Calculated properties

LDA gives MgCo$_2$Sn in P4/mmm, No. 123 a volume per atom of 13 Å³ per atom. r²SCAN gives PuIn$_3$ in P4/mmm, No. 123 (+0.8% biaxial strain in the (001) plane) (remark: not the ground state) a magnetization M of 0.0 μB per atom. optB86b-vdW gives C$_2$H$_3$N$_5$O$_2$ in P2$_1$2$_1$2$_1$, No. 19 (remark: doubtful) a harmonic average of the effective mass of holes over crystal directions of 5.022 m0. LDA gives HfMnCoPt in Pmmm, No. 47 (on the lattice of VMnCoPt) a magnetization M of 0.4 μB per atom. GGA-PBEsol predicts that MnCu$_4$Hg$_5$ in P4/mmm, No. 123 has a crystallographic density D$_x$ of 13.54 g cm⁻³, an average distance from each atom to its closest neighbor of 2.747 Å, a unit cell dimension a of 3.144 Å, a unit-cell parameter c of 16.28 Å and a mean Hg-site bond distance (CN = 12) of 2.885 Å. r²SCAN gives Fe$_5$Co$_2$Sn in I4/mmm, No. 139 an E$_f$ of 0.0 eV per atom. HSE06+D3(BJ) gives Ge$_2$SnSSe$_5$ in Cm, No. 8 a calculated electronic band gap of 0.8 eV. PET-OMat-S (machine-learned potential) predicts that Li in I4/mmm (remark: doubtful) has an elastic stiffness c44 of 11.42 GPa, a ν (Hill average) of 0.304, a longitudinal acoustic velocity (polycrystalline average) of 6.670 km s⁻¹, an aggregate shear-wave velocity V$_S$ of 3.539 km s⁻¹ and a Debye temperature from elastic constants of 433.1 K. When Li (Im-3m) is measured, the transverse speed of sound is 2.29 km/s (polycrystal, 295 K, ultrasonic pulse-echo) and the Debye temperature is 344 K (low-temperature value). When Li (bcc, Im-3m) is measured, the Poisson's ratio is 0.36 (polycrystal, derived from measured elastic moduli). When Li (cubic, Im-3m) is measured, the longitudinal speed of sound is 5.868 km/s (0 K). HSE gives CoMoAs$_2$ in P6$_3$/mmc, No. 194 a calculated electronic band gap of 0.0 eV. r²SCAN gives In6O in R-3m a volume per atom of 31 Å³ per atom. r²SCAN predicts that YZr2Au4Zn in R-3m has a D(E) averaged from about 0.2 eV below to about 0.2 eV above E$_F$ of 0.671 states/eV per atom. HSE12s gives K2Te5 in C2/m a calculated electronic band gap of 0.8 eV. GGA-PBEsol gives Mg6MnAs2 in P3 a volume per atom of 20 Å³ per atom. r²SCAN gives ZnCd$_4$Se$_2$Te$_3$ in Cm, No. 8 a volume per atom of 31 Å³ per atom. GAM predicts that MnBiO in R$\bar{3}$m, No. 166 has a magnetization M of 1.4 μB per atom. vdW-DF predicts that Mg$_4$HgS$_5$ in R$\bar{3}$m, No. 166 has an electron effective mass of 0.38 m0. GGA-PBEsol gives MgV2O5 in Cmcm (+2.4% uniaxial strain along [001], other dimensions held) (remark: doubtful) a harmonic average of the effective mass of holes over crystal directions of 5.385 m0. HSE gives Sr$_2$SiO$_4$ (strontium orthosilicate) in I4/mmm, No. 139 a calculated electronic band gap of 5.8 eV. GW (G0W0@PBEsol) gives Cd$_4$Sn$_2$S$_3$Se$_3$ in Cm, No. 8 (on the lattice of Pb4Sn2S3Se3) (remark: doubtful: the cells may differ in a second way, such as a distortion that only some of them made, so their differences needn't come from the stated change) a calculated lowest direct band-gap energy E$_{dir}$ of 1.256 eV. HSE gives pyrochlore Lu$_2$V$_2$O$_7$ in Fd$\bar{3}$m, No. 227 a highest spin magnetic moment among all atomic sites of 1.002 μ_B. In the lab, it shows an ordered moment of 0.97 μB (powder, for V, 5 K, SQUID saturation moment per V). r²SCAN gives ScBN$_2$ in Pmma, No. 51 an electron effective mass of 0.33 m0. GGA-PBEsol gives Mg$_2$GaSbN$_4$ in Pm, No. 6 an energy relative to the Pmn21 ordering of 65.05 meV atom⁻¹. BLYP gives HfMnIr in Imma, No. 74 a magnetization M of 0.0 μB per atom. GGA-PBEsol gives Mg$_3$Y$_2$O$_6$ in R3m, No. 160 a volume per atom of 14 Å³ per atom.